Computed values

crystal & symmetry & system & theory & result & experimental value \\
\hline
Au1 Pd2 & Immm & - & r2SCAN & polycrystalline transverse sound velocity 1.565 km/s; Θ_D (elastic) 210.2 K & - \\
PbZnTe2 & P3m1 & - & r²SCAN+rVV10 & E_form -0.3 eV per atom & - \\
Al1 Fr1 O2 & Fd-3m & - & r2SCAN & static dielectric constant κ 11 & - \\
1T-HfSe2 & P-3m1 & -0.75% biaxial strain in the (0001) plane & TASK & calculated min. direct gap 2.256 eV & unstrained HfSe2 (1T, P-3m1): smallest direct gap 2.02 eV (reflectivity) \\
Ca2 Pb1 Sb2 & Immm & - & MACE-MPA-0 (machine-learned potential) & E_form -0.7 eV per atom & - \\
Cd2 S2 Te3 Zn3 & R3m & at 0.5 GPa & PBEsol & mean atomic volume 26 Å^3/atom & - \\
ordered Sn0.5Ge0.5 & P-3m1 & - & WC & calculated band gap 0.0 eV & - \\
C1 Ga2 O1 & I-42d & - & AFQMC & E_coh per atom 4.784 eV per atom & - \\